Crystal	Space group	System	Functional	Result	experimental value
CuZr₄Ge	P4/mcc	(102) slab	DFT (r2SCAN)	γ_surf 1.9 J/m²	-
pyrochlore yttrium dititanate	Fd3̄m	without spin polarization	r²SCAN+rVV10	average volume per atom 12 Å3/atom	Y2Ti2O7 (Fd-3m): volume 11.70 Å³/atom (293 K, diffraction)
strontium orthogermanate	P2₁/c	-	hybrid DFT (HSE06)	computed E_g (direct) 5.48 eV; computed band gap in the presence of spin-orbit coupling 5.48 eV; density 4.94 g/cc; decomposition energy (negative if stable) -43 meV/atom	-
Ni₂HfSi₃	I4/mmm	-	DFT (r2SCAN)	average volume per atom 14 Å3/atom	-